Simulation summary

Calculations on rock-salt GeS in Fm-3m, #225 (P = 2 GPa) with vdW-DF yield a computed smallest direct gap of 0.287 eV. Experiment gives GeS (Pnma) at ambient pressure a smallest direct gap of 1.6 eV (single crystal, room-temperature absorption). With DFT-r2SCAN, we obtain for Ni4Co2AuIn3 in Pm, #6 (+1.5% equibiaxial strain in (001), other strain components zero) a density of states within about 0.2 eV of the Fermi level of 0.603 states/eV per atom, a spin polarisation near the Fermi level of -27.13 % and a largest spin moment on one atom of 2.102 μB. With HISS, we obtain for UFe4Si4 in I4/m (+2.4% biaxial strain in the (001) plane) (remark: not the ground state) a density of states within about 0.2 eV of the Fermi level of 0.234 states/eV per atom, a spin polarisation near the Fermi level of -14.59 % and a largest spin moment on one atom of 2.515 μB. Calculations on Hf2Br5Cl in Amm2 with rVV10 yield a density of states within about 0.2 eV of the Fermi level of 0.477 states/eV per atom and a Poisson's ratio (Hill average) of 0.254.